ZrTe₂ (zirconium ditelluride) in R-3m, (0001) in-plane biaxial strain of -1%; BEEF-vdW; density of states within about 0.2 eV of the Fermi energy 0.316 states/eV per atom; avg. Fermi velocity v_F 4.624 10⁵ m/s; E_strain 1.358 meV atom⁻¹; average in-plane stress (tensile positive) -0.579 GPa
Ni3Sn in Pm-3m, on the lattice of Ni3Ga; mBEEF; calculated E_g 0.0 eV [expt.: unstrained Ni3Sn (P63/mmc): band gap = 0 eV (metallic, no gap)]
Ca2PdPt in Fm-3m; HSE06; cell volume per atom 22 A^3/atom
Cu₂MgGeTe₄ in I-42m, external pressure of 8 GPa; PBEsol (remark: without LO-TO splitting); highest Γ-point phonon frequency 309 cm^-1
ScGaN₂ in C2/m; SevenNet-0 (machine-learned potential) (remark: without LO-TO splitting); highest Γ-point phonon frequency 724 cm^-1
SnSiO4 in Cmmm, -1.5% biaxial strain in the (001) plane; SevenNet-l3i5 (machine-learned potential); cell volume per atom 10 A^3/atom
Al₂AuPt in Fm-3m; MS2; density of states within about 0.2 eV of the Fermi energy 0.242 states/eV per atom; avg. Fermi velocity v_F 11.55 10⁵ m/s
Ru4Al3Ge in Pmmm; PET-OMat-S (machine-learned potential); bulk modulus K 201 GPa
Co₂LaGe₂ in I4/mmm; r2SCAN; softest optical mode frequency at q = 0 (negative if unstable) 128.6 cm^-1
NbTa₂N₃ in P-62c; LDA; density of states within about 0.4 eV of the Fermi energy 0.136 states/eV per atom
Pt₂Mn in Immm; r2SCAN (remark: not the ground state); softest optical mode frequency at q = 0 (negative if unstable) 85.16 cm^-1
Al₅As₃Sb₂ in Imm2, lattice fixed to that of Ga₅As₃Sb₂; BEEF-vdW; calculated E_g 0.9 eV
Sc₂AgLiS₄ in I-4; PET-MAD-S 1.6 (machine-learned potential); arithmetic mean of the Voigt and Reuss shear moduli 10.04 GPa; Young's modulus (Voigt–Reuss–Hill average) 28.04 GPa; C11 51.49 GPa; C12 39.47 GPa; C13 42.33 GPa; C33 56.44 GPa
CuCo₂Hf in P4/mmm; BEEF-vdW; enthalpy of formation -0.2 eV/atom
ZnNb₂C in P6₃/mmc, (10-10) in-plane biaxial strain of -1%; HSE06; cell volume per atom 14 A^3/atom
Mo₇Ta in P4/mmm; HISS+SOC; density of states within about 0.2 eV of the Fermi energy 0.427 states/eV per atom